Computed values

Measurements on unstrained PuF3 (P63/mmc) find a = 4.095, c = 7.255 Å and a density of 9.488 g/cm³. Within PBEsol, plutonium fluoride (PuF3) (P6_3/mmc) (+2.4% uniaxial strain along [11-20]) is found to have a cell parameter a of 4.058 Å, a lattice parameter c of 7.097 Å, a calculated density of 9.709 g/cm^3, a mean nearest-neighbour (NN) spacing of 2.335 Å, a minimum first-shell distance around F of 2.333 Å and a longest F bond length in the first coordination shell of 2.695 Å.

When unstrained Al4C4Si (hexagonal wurtzite-type Al4C4Si, P63mc) is measured, the smallest direct gap is 3.2 eV (phase modulated spectroscopic ellipsometry). Within r²SCANh, alpha-Al4C4Si (-2% uniaxial strain along [0001]) is found to have a calculated lowest direct band-gap energy E_dir of 2.712 eV.

indium zirconium bromide (In2ZrBr6) (R-3) was studied in LDA, where its calculated energy band gap equals 2.02 eV.

Within r²SCAN+rVV10, the Ti-Mn-In compound TiMn4In (F-43m) (remark: doubtful) is found to have an electronic DOS in a window of about ±0.2 eV centered on the Fermi energy of 0.517 states/eV per atom, a spin polarization near the Fermi level of 16.14 % and a maximum atom-resolved spin moment of 3.672 Bohr magnetons.

Experiment gives Y2C (R-3m) a volume of 22.71 Å³/atom (diffraction). Within r2SCAN, Y2C electride (R-3m) is found to have a volume per atom of 23.2 Å^3/atom.

Experimentally, unstrained In2O7Si2 (C2/m) has a volume of 11.89 Å³/atom (300 K, diffraction). Within PET-OMAD-S (machine-learned potential), thortveitite-type In2O7Si2 (-1.6% uniaxial strain along [001]) is found to have a volume per atom of 12.0 Å^3/atom.

Within WC, zirconium selenide (Zr3Se) (Cmcm) is found to have an electronic DOS in a window of about ±0.2 eV centered on the Fermi energy of 0.624 states/eV per atom.

Within PBEsol, In2Ga2SeTe3 (Fmm2) is found to have a cell parameter a of 6.568 Å, a b of 11.50 Å, a lattice parameter c of 11.63 Å, a calculated density of 6.283 g/cm^3 and a mean nearest-neighbour (NN) spacing of 2.737 Å.